DFT results

Compound & Symmetry & Case & Theory & Remark & Result & experiment \\
\hline
lanthanum hexaboride & Pm-3m & - & DFT-LDA & - & mean atomic volume 9.9 Å³/atom & volume 10.26 Å³/atom (diffraction) \\
Ga$_{3}$InSe$_{2}$Te$_{2}$ & P3m1 & -1% biaxial strain in the (0001) plane & PBE+D3(BJ) & - & mean atomic volume 28.0 Å³/atom & - \\
fluorite-type CoSi2 & Fm-3m & - & GGA-PBE & without LO-TO splitting & top zone-centre optical mode 330 cm⁻¹ & - \\
C$_{6}$Ge$_{5}$Pb & P3m1 & - & GFN1-xTB (tight binding) & - & hole conductivity effective mass (directional harmonic mean) 0.894 m₀; G$_{VRH}$ 95.38 GPa; VRH-averaged elastic modulus E 236.5 GPa; elastic stiffness constant C$_{11}$ 289.0 GPa; elastic stiffness constant C$_{12}$ 90.27 GPa & - \\
FePt2Ni & Pmmm & - & GGA-PBEsol & - & calculated electronic band gap 0.00 eV & - \\
BrIMg & P3m1 & -0.8% uniaxial strain along [11-20] & HSE06@PBE & - & calculated E$_{g}$ (direct) 4.150 eV & - \\
Mn$_{3}$Te$_{4}$Zn & P-3m1 & - & GGA-PBEsol & - & mean atomic volume 21.3 Å³/atom & - \\
GeO$_{6}$Si$_{2}$ & C222 & - & PET-OMat-S (machine-learned potential) & - & mean atomic volume 14.9 Å³/atom & - \\